cubic intermetallic Fe$_{13}$Ir$_3$ (space group Pm-3m, No. 221), (110) slab, slab: large by DFT (r2SCAN) => r²SCAN ΔE$_{ads}$(O) -1.149 eV
hexagonal intermetallic Zr$_5$AlSn$_3$ (space group P6$_3$/mcm, No. 193) by DFT (r2SCAN) => density ρ 7.19 g/cm^3, decomposition energy ΔE$_d$ (compound minus competing phases) -23 meV atom⁻¹, cohesive energy E$_c$ 5.30 eV per atom, density of states at the Fermi level 0.64 per eV per atom
rhombohedral intermetallic Sr$_2$PdZn (space group R3m, No. 160), (0001) slab by r²SCAN+rVV10 => surface energy per unit area 0.36 J/m²
tetragonal magnesium zinc tin arsenide (MgZnSn$_2$As$_4$) (space group I-4, No. 82), point defect Cu$_{\mathrm{Zn}}$ by r²SCAN+rVV10, against HSE06's band edges => acceptor ionization energy 0.16 eV, energy separation between the deepest defect level and the nearest band edge 0.16 eV, defect emission peak energy 0.76 eV, classical capture barrier height in the configuration coordinate diagram 2.39 eV
α-KGdW$_2$O$_8$ by DFT (r2SCAN) (remark: the magnetic order is undecided) => largest site-resolved magnetic moment 6.87 Bohr magnetons, spontaneous magnetization 0.00 T, lowest energy among non-FM spin configurations, referenced to FM 0.0 meV per magnetic atom
rhombohedral Mg$_2$SiO$_4$ (space group R-3, No. 148), without spin polarization by DFT (r2SCAN) => cell volume per atom 12.4 Å3/atom [lab value: Mg2SiO4 (Pnma): volume = 10.34 Å³/atom (diffraction)]
cubic lanthanum boride (LaB$_{12}$) (space group Fm-3m, No. 225) by DFT (r2SCAN) => decomposition energy ΔE$_d$ (compound minus competing phases) 149 meV atom⁻¹, density of states at the Fermi level 0.08 per eV per atom
tetragonal CdZnSi$_2$P$_4$ (space group I-4, No. 82), point defect In$_{\mathrm{Si}}$ by the study of a defect (r²SCAN, along one configuration coordinate) => defect emission linewidth (FWHM) at T = 300 K 0.16 eV
triclinic ReSeS (space group P-1, No. 2) by r²SCAN+rVV10 => bulk modulus B$_0$ 56 GPa
rhombohedral Na$_3$GdI$_3$Br$_3$ (space group R3, No. 146) by r²SCAN+rVV10 => bulk modulus B$_0$ 14 GPa
orthorhombic barium indium oxide (Ba$_3$In$_2$O$_6$) (space group Pmc2$_1$, No. 26) by DFT (r2SCAN) => density ρ 6.63 g/cm^3, decomposition energy ΔE$_d$ (compound minus competing phases) 107 meV atom⁻¹, cohesive energy E$_c$ 4.85 eV per atom
trigonal scandium hafnium nitride (Sc$_2$Hf$_3$N$_4$) (space group P-3m1, No. 164), (10-13) slab by RPBE => E$_{ad}$ of O using RPBE -3.32 eV, E$_{ad}$ of C using RPBE 1.02 eV, carbon adsorption energy minus oxygen adsorption energy calculated with the RPBE functional 4.34 eV
orthorhombic magnesium zinc selenide (MgZnSe$_2$) (space group Pmn2$_1$, No. 31), (010) slab by the study of adsorption in HSE06 (starting from r²SCAN's structures) => E$_{ads}$ of CO (HSE06) -0.21 eV
triclinic AlSb$_2$Se$_2$Br$_4$ (space group P-1, No. 2) by r²SCAN+rVV10 => bulk modulus B$_0$ 14 GPa
orthorhombic intermetallic TaNb$_2$W$_2$ (space group Cmcm, No. 63) by r²SCAN+rVV10 => density ρ 14.43 g/cm^3, cohesive energy E$_c$ 7.74 eV per atom, density of states at the Fermi level 0.87 per eV per atom
monoclinic C$_4$H$_{10}$N$_2$S (space group P2$_1$/c, No. 14) by r²SCAN+rVV10 => cell volume per atom 9.1 Å3/atom [lab value: volume = 9.21 Å³/atom (100 K, diffraction)]